First-principles data

Compound, Symmetry, measured, Method, Mean atomic volume [Å³/atom]
ZnAl₂S₄, I4̄, ZnAl2S4 (Fd-3m): volume = 17.88 Å³/atom (diffraction), r²SCAN+rVV10, 20.5
brannerite-type ThTi₂O₆, -, volume = 12.84 Å³/atom (diffraction), r²SCAN+U, 12.9
HfTaSe, P4/nmm, -, rev-vdW-DF2, 19.7
Cu₃Co₃Te₂O₁₂, R3̄, -, r²SCAN+U, 11.0
Sr3Fe2O4Cl2, I4/mmm, -, DFT-r2SCAN, 16.5
Ba₂Cu₂HfSe₅, C2/m, -, r²SCAN+rVV10, 24.6
NdCoH₆, R3̄m, -, r²SCAN+rVV10, 7.9
rhombohedral Bi₂Te₃, -, volume = 33.87 Å³/atom (diffraction), optB86b-vdW, 34.7
YCoPO, P4/nmm, -, DFT-r2SCAN, 14.4
Ba₃Cu₄Sb₄, C2/m, -, DFT-r2SCAN, 26.8
ZnZrNb₂O₈, C2/c, -, r²SCAN+rVV10, 11.1
Tl₅PbBi₂, Pbam, -, DFT-r2SCAN, 31.2
Y2Cu2In, P4/mbm, -, DFT-r2SCAN, 21.1
Sr3(BO3)2, C2/m, Sr3(BO3)2 (R-3c): volume = 13.48 Å³/atom (diffraction), DFT-r2SCAN, 13.3
CdGeN₂, Pna2₁, -, DFT-r2SCAN, 13.1
AgTe3, Im-3m, AgTe3 (R3m): volume = 28.44 Å³/atom (diffraction), DFT-r2SCAN, 28.6
Fe₂Ge₃, R3̄c, -, DFT-r2SCAN, 15.6
Nb₃SnC, Cmcm, -, DFT-r2SCAN, 16.3
Ca₂Ge₂As₃P, C2, -, DFT-HSE06, 25.1
LuIn₈Ga₁₆Al₇O₄₈, C2, -, r²SCANh, 11.1
UHf4N6, Cmcm, -, DFT-r2SCAN, 12.4
HfCuGe, I4/mmm, -, DFT-PBEsol, 15.6
CdBe₄Te₅, I4̄, -, r²SCAN+rVV10, 24.6
PbPtSe, P2₁3, -, DFT-r2SCAN, 22.2
Ac₂InTe, Cmcm, -, DFT-r2SCAN, 37.4
Sc4NiCd3, P4/mmm, -, DFT-r2SCAN, 20.2
Ni₅SiB, P4/mmm, -, DFT-r2SCAN, 9.9
LiOs₂O₆, P321, -, DFT-r2SCAN, 9.8
SnS₃, P2₁/m, -, optB86b-vdW, 24.1
hexagonal Nb₅Si₃, -, Nb5Si3 (I4/mcm): volume = 16.03 Å³/atom (diffraction), DFT-PBEsol, 15.9
Ca₃InP₃, Pnma, -, DFT-r2SCAN, 24.1
MgTiN2, R32, -, DFT-r2SCAN, 9.8